formula & symmetry & system & theory & volume [Å³ per atom] & expt. \\
\hline
InGa3Al2P2As4 & P1 & P1 order with 36% unlike pairs & GFN1-xTB (tight binding) & 23.0 & - \\
W3Ag & P2/m & [010] axis strained uniaxially by -2% & DFT-PBE & 16.4 & - \\
cobalt triantimonide (CoSb3) & Im-3 & - & LAK & 24.6 & volume = 23.05 Å³/atom (diffraction) \\
ordered Ga0.5Al0.5N & P3m1 & under biaxial strain of -2% in the (0001) plane & DFT-PBE & 10.9 & - \\
Na3LiMnO3 & Cc & - & PBE+U & 15.2 & - \\
TiNb2MoN4 & P-3m1 & - & PET-OMat-S (machine-learned potential) & 10.5 & - \\
ordered CdS0.5Se0.5 & Pmn21 & - & PBE+D3(BJ) & 27.2 & - \\
GeHfO4 & P-6m2 & - & DFT (r2SCAN) & 25.2 & GeHfO4 (I41/a): volume = 10.34 Å³/atom (diffraction) \\